First-principles data

Within DFT (PBEsol), MgCdZnTeO₆ (#146) is found to have an elastic constant C13 of 80.22 GPa, an elastic constant C33 of 184.2 GPa, an elastic constant C44 of 54.13 GPa, a Poisson's ratio (Hill average) of 0.302, a longitudinal speed of sound in a polycrystal of 5.986 km/s and a transverse speed of sound in a polycrystal of 3.188 km/s.
Within hybrid DFT (HSE06), ZrInZn₂ (#119) is found to have an elastic constant C13 of 66.88 GPa, an elastic constant C33 of 109.2 GPa, an elastic constant C44 of 18.61 GPa, a Poisson's ratio (Hill average) of 0.348, a longitudinal speed of sound in a polycrystal of 4.136 km/s and a transverse speed of sound in a polycrystal of 1.996 km/s.
Within DFT (PBEsol), Co₄Al₃Si (#123) is found to have an elastic constant C13 of 157.8 GPa, an elastic constant C33 of 266.7 GPa, an elastic constant C44 of 145.3 GPa, a largest spin moment on one atom of 0.465 μB, a Poisson's ratio (Hill average) of 0.273 and a longitudinal speed of sound in a polycrystal of 7.292 km/s.
Hf₂PdIn (#123) was studied in HISS, where its elastic constant C13 equals 107.7 GPa, its elastic constant C33 equals 181.2 GPa, its elastic constant C44 equals 55.77 GPa, its Poisson's ratio (Hill average) equals 0.359, its longitudinal speed of sound in a polycrystal equals 3.796 km/s and its transverse speed of sound in a polycrystal equals 1.782 km/s.
Within DFT (PBEsol), RbY₂TlSe₄ (#187) is found to have an elastic constant C13 of 26.11 GPa, an elastic constant C33 of 74.83 GPa, an elastic constant C44 of 24.73 GPa, a Poisson's ratio (Hill average) of 0.259, a longitudinal speed of sound in a polycrystal of 3.599 km/s and a transverse speed of sound in a polycrystal of 2.052 km/s.
Within DFT-LDA, LiGeP (#156) is found to have an elastic constant C13 of 14.87 GPa, an elastic constant C33 of 55.31 GPa, an elastic constant C44 of 12.90 GPa, a Poisson's ratio (Hill average) of 0.246, a longitudinal speed of sound in a polycrystal of 4.807 km/s and a transverse speed of sound in a polycrystal of 2.789 km/s.
Within DFT (PBEsol), AuPd₂ (#139) is found to have an elastic constant C13 of 178.7 GPa, an elastic constant C33 of 221.3 GPa, an elastic constant C44 of 79.44 GPa, a Poisson's ratio (Hill average) of 0.389, a longitudinal speed of sound in a polycrystal of 4.164 km/s and a transverse speed of sound in a polycrystal of 1.774 km/s.
Pd₂PtAu (#123) was studied in DFT (PBEsol), where its elastic constant C13 equals 195.3 GPa, its elastic constant C33 equals 244.9 GPa, its elastic constant C44 equals 80.17 GPa, its Poisson's ratio (Hill average) equals 0.389, its longitudinal speed of sound in a polycrystal equals 4.151 km/s and its transverse speed of sound in a polycrystal equals 1.773 km/s.
BaMg₈As₆ (#148) was studied in DFT (PBEsol), where its elastic constant C13 equals 26.37 GPa, its elastic constant C33 equals 84.54 GPa, its elastic constant C44 equals 26.49 GPa, its Poisson's ratio (Hill average) equals 0.280, its longitudinal speed of sound in a polycrystal equals 4.735 km/s and its transverse speed of sound in a polycrystal equals 2.617 km/s.
BaZnTiSe₄ (#125) was studied in DFT (PBEsol), where its elastic constant C13 equals 16.34 GPa, its elastic constant C33 equals 69.80 GPa, its elastic constant C44 equals 15.50 GPa, its Poisson's ratio (Hill average) equals 0.270, its longitudinal speed of sound in a polycrystal equals 3.321 km/s and its transverse speed of sound in a polycrystal equals 1.864 km/s.
AlYO3 (R-3) was studied in DFT (PBEsol), where its elastic constant C13 equals 104.9 GPa, its elastic constant C33 equals 276.7 GPa, its elastic constant C44 equals 78.26 GPa, its Poisson's ratio (Hill average) equals 0.327, its longitudinal speed of sound in a polycrystal equals 7.490 km/s and its transverse speed of sound in a polycrystal equals 3.802 km/s. Measurements on AlYO3 (Pnma) find a longitudinal speed of sound of 8.127 km/s (isotropic value from measured K). Measurements on AlYO3 (perovskite structure, Pnma) find a transverse speed of sound of 4.57 km/s (polycrystal).
Zn₃Sn (#166) was studied in DFT (PBEsol), where its elastic constant C13 equals 51.21 GPa, its elastic constant C33 equals 122.4 GPa, its elastic constant C44 equals 22.18 GPa, its Drude plasma energy (mean over directions) equals 9.327 eV, its Drude plasma energy (in the basal plane) equals 10.20 eV and its Drude plasma energy (along c) equals 7.282 eV.